Simulation summary

GGA-PBEsol predicts that Nb6Cu3Ag (Amm2) (-2.25% biaxial strain in the (010) plane) has a calculated band gap of 0.0 eV. r²SCAN predicts that Cu3Au-type NiPt3 (remark: without LO-TO splitting) has a top optical phonon of 201 cm⁻¹. GGA-PBEsol gives LiCu2BiS4 (I-42m) (biaxial ε_∥ = +1.5%, (001) plane) a density of states within about 0.2 eV of the Fermi level of 0.454 states/eV per atom, an energy relative to the unstrained cell of 1.310 meV/atom and a mean in-plane stress, positive in tension of 0.699 GPa. PBEsol+SOC predicts that CaPdSn (P4/nmm) (in the unit cell of CaNiSn) has a density of states within about 0.2 eV of the Fermi level of 0.610 states/eV per atom. GGA-PBEsol gives ordered Cd0.4Hg0.4Zn0.2Se (R3m) a shear modulus (Hill average) of 16.13 GPa, a Young's modulus (Hill average) of 43.95 GPa, an elastic constant C11 of 77.89 GPa, an elastic constant C12 of 41.46 GPa, an elastic constant C13 of 38.22 GPa and an elastic constant C33 of 88.80 GPa. GGA-PBEsol gives Sr3Ag2Zn2P4 (P-3m1) a bulk modulus of 66 GPa. rMGGAC predicts that BeMg4S3Te2 (R3m) has a calculated smallest direct gap of 2.319 eV. r²SCAN gives Be2Hg2STe3 (Pmm2) (-2% biaxial strain in the (001) plane) (remark: without LO-TO splitting) a top optical phonon of 501 cm⁻¹. GGA-PBEsol predicts that LiHgBiF6 (P3) (+1% uniaxial deformation along [0001], cell otherwise fixed) has a static permittivity of 34. DFT-LDA predicts that LaSc2NO2 (P-3m1) has a calculated band gap of 0.0 eV. optB88-vdW gives Rb2MnCl5Br (I4mm) a largest spin moment on one atom of 2.865 μB. PET-OMAD-S (machine-learned potential) predicts that antifluorite Na2Se has a shear modulus (Hill average) of 13.85 GPa, a Young's modulus (Hill average) of 34.69 GPa, an elastic constant C11 of 42.26 GPa, an elastic constant C12 of 13.83 GPa, an elastic constant C44 of 13.62 GPa and a Poisson's ratio (Hill average) of 0.252. optB86b-vdW predicts that ordered Sc0.5Ga0.5N (R-3m) (uniaxial [11-20] strain of +0.8%) has a calculated band gap of 1.4 eV. r²SCAN gives Cu5Si (Cmmm) a lattice constant a of 3.615 Å, a lattice constant b of 10.56 Å, a lattice constant c of 3.629 Å, a density of 8.288 g/cm³ and a mean distance to the nearest neighbour of 2.505 Å. When Cu5Si (cubic, P4332) is measured, the density is 7.9 g/cm³. rVV10 predicts that PdNb2S6 (C2/m) has an energy of formation of -0.9 eV per atom. BLYP predicts that SrNiAuZn (R3m) (remark: without LO-TO splitting) has a top optical phonon of 195 cm⁻¹. r²SCAN+SOC gives LaIrGaN (P4/nmm) (in the unit cell of LaPtGaN) a calculated band gap of 0.0 eV. r²SCAN predicts that Y2N (I41/amd) has a volume of 21 Å³ per atom. SCAN gives ordered Al0.5Ga0.5P0.5As0.25Sb0.25 (Pmm2) a mean electron mass of 0.17 electron masses. HISS+SOC predicts that Na2ThSnS4 (P2/m) has a calculated smallest direct gap of 2.181 eV and a hole mass (harmonic mean over directions) of 0.678 m_e. GGA-PBEsol predicts that GaIn4As4N (Imm2) has a volume of 24 Å³ per atom. GGA-PBEsol gives NbO (Pm-3m) (uniaxial [111] strain of +1%) a volume of 12 Å³ per atom. Experiment gives unstrained NbO (Pm-3m) a volume of 12.44 Å³/atom (diffraction). HSE gives Ag4Cl3Br (I-42m) (-1.5% uniaxial strain along [001]) a calculated band gap of 2.6 eV. r²SCAN predicts that MgCu2SnSe3Te (Cm) (remark: doubtful: the gap is so narrow that the bands may be inverted) has a mean electron mass of 0.06 electron masses.